Calculated properties

ordered SnPbSe₀.₅Te₁.₅ (space group Pm, no. 6) by HSE06@PBE -> calculated smallest direct gap 0.756 eV
WN₂ (space group Fd3̄m, no. 227), +3% [001] uniaxial strain by GW (G0W0 from PBE) -> calculated smallest direct gap 0.776 eV
ordered AlSb₀.₅As₀.₅ (space group P4̄m2, no. 115), at p = 4 GPa by DFT-PBEsol -> calculated smallest direct gap 0.627 eV
frankdicksonite (BaF₂) by GW (G0W0 from PBEsol) -> calculated smallest direct gap 9.847 eV [experiment: smallest direct gap = 11.0 eV (fluorite, single crystal, Γ15-Γ1 interband transition, above exciton peak, reflection spectra)]
cubic perovskite AlYO₃, at p = 2 GPa by HSE06@PBE -> calculated smallest direct gap 5.389 eV
NbBiPb₂O₆ (space group Pmm2, no. 25), at p = 6 GPa by HSE06@PBE -> calculated smallest direct gap 1.879 eV
orthorhombic tridymite (SiO₂) (space group C222₁, no. 20), +1.5% equibiaxial strain in (001), other strain components zero by HSE06@PBE -> calculated smallest direct gap 7.362 eV [experiment: unstrained SiO2 (P42/mnm): optical gap = 8.75 eV (single crystal, 290 K, optical absorption threshold)]
InS (space group P6̄m2, no. 187), (0001) biaxial strain, ε = +3% by DFT (LDA) (remark: doubtful: the gap is so narrow that the bands may be crossed or inverted) -> calculated smallest direct gap 0.038 eV [experiment: unstrained InS (Pnnm): smallest direct gap = 2.44 eV (single crystal, 300 K, optical measurements)]